DFT results

At the EAM (force field) level, Fe<sub>2</sub>PtPd [Cmmm] shows an arithmetic mean of the Voigt and Reuss shear moduli of 58.09 GPa, an isotropic Young's modulus in the Voigt–Reuss–Hill (VRH) scheme of 158.4 GPa, a ν<sub>H</sub> of 0.364, a speed of sound (longitudinal, polycrystalline) of 4.530 km/s, a polycrystalline shear wave velocity of 2.097 km/s and a θ<sub>D</sub>^el of 299.2 K.
At the PBEsol level, Cs<sub>2</sub>Zn<sub>2</sub>AsSb [P-6m2] shows a calculated energy band gap of 0.00 eV.
At the PBEsol level, TiGeSi [P4/mmm] shows an atomic volume of 14.8 Å³/atom.
According to PET-MAD-S 1.6 (machine-learned potential), PtPbF6 [R-3] has a minimum optical phonon frequency ω<sub>min</sub> at the Γ point (imaginary modes negative) of 80.08 cm^-1.
At the SevenNet-l3i5 (machine-learned potential) level, MnSc<sub>2</sub>S<sub>2</sub>Se<sub>2</sub> [P1] shows a minimum optical phonon frequency ω<sub>min</sub> at the Γ point (imaginary modes negative) of 68.40 cm^-1.
At the PBEsol level, Zn<sub>2</sub>Si<sub>2</sub>P<sub>2</sub>SbAs [C2] shows a harmonic average of the effective mass of holes over crystal directions of 0.216 m₀, an arithmetic mean of the Voigt and Reuss shear moduli of 44.59 GPa, an isotropic Young's modulus in the Voigt–Reuss–Hill (VRH) scheme of 112.0 GPa, a highest Gamma-point phonon wavenumber of the calculated cell of 438.9 cm^-1, a mixing energy relative to ZnSiPAs and ZnSiPSb in the I212121 structure of 3.666 meV per atom and a ν<sub>H</sub> of 0.256.
According to PBEsol, BeMg<sub>3</sub>STe<sub>3</sub> [R3m] has a θ<sub>D</sub>^el of 235.3 K.
According to HISS, Ag<sub>2</sub>CaO<sub>4</sub> [I4<sub>1</sub>/a] has a calculated minimum direct energy gap of 3.083 eV.
At the SevenNet-0 (machine-learned potential) level, BaPdBiO6 [P312] (on the lattice of BaPdSbO6) (remark: without LO-TO splitting) shows a highest phonon wavenumber at q = 0 (without LO–TO splitting) of 592 cm^-1.
According to r2SCAN, Sr2Zn3 [P-3m1] has a ρ(300 K) of 23.9 μΩ-cm.
At the r2SCAN+D3(BJ) level, CuC<sub>4</sub>N<sub>2</sub>H<sub>4</sub>Cl<sub>2</sub> [C2/m] (at 6 GPa) shows an atomic volume of 9.7 Å³/atom. In the lab, CuC4N2H4Cl2 (C2/m) at ambient pressure shows a volume of 11.75 Å³/atom (295 K, diffraction).
According to HSE06, Ba<sub>2</sub>Br<sub>5</sub> [Ibam] ((001) in-plane biaxial strain of -1.5%) has an energy relative to the unstrained structure of 2.455 meV per atom and a mean in-plane stress σ<sub>∥</sub> (positive = tensile) of -0.823 GPa.
According to r2SCAN, Sc<sub>2</sub>ZrPdPt<sub>2</sub> [C2/c] ((001) in-plane biaxial strain of +2%) (remark: without LO-TO splitting) has a highest phonon wavenumber at q = 0 (without LO–TO splitting) of 227 cm^-1.
According to PBEsol, ordered Sc<sub>0.75</sub>In<sub>0.25</sub>N [I4/mmm] (at 6 GPa) has an atomic volume of 11.2 Å³/atom.
At the PBEsol level, rock-salt ZnS [Fm-3m] shows an average DOS within approximately ±0.2 eV of the Fermi level of 0.245 states/eV per atom and a Fermi-surface average of v<sub>F</sub> of 3.654 10⁵ m/s.
According to LDA, CdHg<sub>3</sub>Te<sub>2</sub>Se<sub>2</sub> [C2] has a highest Gamma-point phonon wavenumber of the calculated cell of 188.6 cm^-1.
At the r2SCAN level, CaNiAg [Imma] shows an atomic volume of 18.3 Å³/atom.
According to r2SCAN, stannite Cu<sub>2</sub>HgSnSe<sub>4</sub> (remark: without LO-TO splitting) has a highest phonon wavenumber at q = 0 (without LO–TO splitting) of 229 cm^-1.
At the PBEsol level, famatinite-type Cu<sub>3</sub>AsSe<sub>4</sub> (uniaxially strained by +1.6% along [001]) (remark: without LO-TO splitting) shows a highest phonon wavenumber at q = 0 (without LO–TO splitting) of 223 cm^-1.
At the HSE06 level, Zr<sub>2</sub>PtNiGe<sub>2</sub> [P-4m2] (in the unit cell of Ti<sub>2</sub>PtNiGe<sub>2</sub>) shows a calculated energy band gap of 0.65 eV.
At the HSE06+D3(BJ) level, Ta2AgCl12 [P-1] shows an atomic volume of 25.0 Å³/atom.
At the rVV10 level, CdGa2Te4 [R-3m] shows a formation energy per atom of -0.25 eV/atom.
At the PBEsol level, Cd<sub>6</sub>S<sub>2</sub>Se<sub>3</sub>Te [P3m1] shows an elastic constant C<sub>44</sub> of 12.65 GPa, a ν<sub>H</sub> of 0.370, a speed of sound (longitudinal, polycrystalline) of 3.609 km/s, a polycrystalline shear wave velocity of 1.638 km/s and a θ<sub>D</sub>^el of 181.3 K.
According to r2SCAN, HfTi<sub>3</sub>Si<sub>2</sub>C<sub>6</sub> [P3m1] ((0001) in-plane biaxial strain of -1.5%) has an atomic volume of 12.4 Å³/atom.